{"formula": "Heusler HfPd₂Sn", "sg": "Fm3̄m, no. 225", "xc": "r²SCAN-L", "heat of formation [eV per atom]": -0.64}
{"formula": "MoCu₃Zn₂", "sg": "P4/mmm, no. 123", "xc": "PET-OMat-S (machine-learned potential)", "B0 [GPa]": 135}
{"formula": "CsCl-type calcium telluride", "xc": "rVV10", "volume per atom [Å³/atom]": 30.5, "experimental value": "CaTe (Fm-3m): volume 31.93 Å³/atom (diffraction)"}
{"formula": "BaCdO₂", "sg": "R3̄m, no. 166", "xc": "r2SCAN meta-GGA", "me* [m₀]": 0.30}
{"formula": "Pd₇Li", "sg": "Fm3̄m, no. 225", "xc": "r²SCAN+SOC", "volume per atom [Å³/atom]": 14.6}
{"formula": "Cs₂SrF₄", "sg": "I4/mmm, no. 139", "xc": "DFT (PBEsol)", "theoretical minimum direct band gap [eV]": 5.775}
{"formula": "W₃NbC₂Si₂", "sg": "P3m1, no. 156", "xc": "PET-OMat-S (machine-learned potential)", "elastic stiffness constant C44 [GPa]": 154.4, "νH": 0.301, "isotropic aggregate VP [km/s]": 5.642, "isotropic aggregate VS [km/s]": 3.009, "ΘD (elastic) [K]": 423.0}
{"formula": "VFeCoSn", "sg": "F4̄3m, no. 216", "xc": "r²SCAN-L", "volume per atom [Å³/atom]": 13.4}
{"formula": "rock-salt CdS", "sg": "Fm-3m", "case": "+1% uniaxial strain along [110], other dimensions held", "xc": "GW (G0W0 from r²SCAN)", "theoretical energy gap [eV]": 1.19, "experimental value": "unstrained CdS (P63mc): band gap 2.58 eV (at 1.3 K)"}
{"formula": "LaScGa₂", "sg": "P4/mmm, no. 123", "xc": "r²SCAN+SOC", "volume per atom [Å³/atom]": 22.5}
{"formula": "BaPtF", "sg": "R-3m", "xc": "r2SCAN meta-GGA", "heat of formation [eV per atom]": -2.48}
{"formula": "YCuP₂", "sg": "I4̄m2, no. 119", "xc": "SOGGA11", "ρλ figure of merit for basal-plane transport [10⁻¹⁶ Ω m²]": 29.63, "ρλ along the c-axis [10⁻¹⁶ Ω m²]": 41.55}
{"formula": "SnPb₄SeTe₄", "sg": "C2/m, no. 12", "xc": "HSE06 hybrid DFT", "a-axis length [Å]": 15.04, "unit-cell parameter b [Å]": 4.535, "c lattice constant [Å]": 11.11, "theoretical density [g/cm³]": 7.736, "average nearest-neighbor distance ⟨dNN⟩ [Å]": 3.147, "β (conventional cell) [degrees]": 119.5}
{"formula": "Sr₅CaMg₂Ag₄", "sg": "I4/mmm, no. 139", "case": "fixed BaSr₅Mg₂Ag₄ cell", "xc": "DFT (PBEsol)", "min. optical phonon freq. at Γ (imag. as negative) [cm-1]": 34.68}
{"formula": "KI₂", "sg": "R3̄m, no. 166", "xc": "WC", "volume per atom [Å³/atom]": 53.0}
{"formula": "SnSi7", "sg": "Pmm2", "case": "at 1 GPa", "xc": "PET-OMat-S (machine-learned potential)", "volume per atom [Å³/atom]": 21.7}
{"formula": "Ta₅W", "sg": "P3̄m1, no. 164", "xc": "DFT (PBEsol)", "theoretical energy gap [eV]": 0.00}
{"formula": "CaMgPd₂O₆", "sg": "Amm2, no. 38", "xc": "PBEsol+DMFT", "largest persistent d-electron local moment in the paramagnet [μ_B]": 0.015, "largest instantaneous d-shell moment m_inst [μ_B]": 1.107}
{"formula": "Ag2In2SeS3", "sg": "C2", "xc": "r2SCAN meta-GGA", "mean interatomic distance between selenium and its 4 nearest neighbouring atoms [Å]": 2.638, "mean interatomic distance between sulfur and its 4 nearest neighbouring atoms [Å]": 2.521}
{"formula": "AlSnCu", "sg": "Ima2, no. 46", "xc": "HSE06 hybrid DFT", "heat of formation [eV per atom]": 0.01}
{"formula": "Y2AsN", "sg": "P4/mmm", "xc": "PET-OMat-S (machine-learned potential)", "min. optical phonon freq. at Γ (imag. as negative) [cm-1]": -190.6}
{"formula": "ZnCu₂GeTeSe₃", "sg": "Cm, no. 8", "xc": "DFT (PBEsol)", "heat of formation [eV per atom]": -0.27}
{"formula": "Ba₂SSe", "sg": "R3̄m, no. 166", "case": "uniaxially strained by -2.4% along [0001], zero transverse strain", "xc": "HSE06 hybrid DFT", "theoretical energy gap [eV]": 2.92}
{"formula": "mercury telluride", "sg": "F4̄3m, no. 216", "case": "(001) biaxial strain, ε = -3%", "xc": "DFT (PBEsol)", "min. optical phonon freq. at Γ (imag. as negative) [cm-1]": 112.5}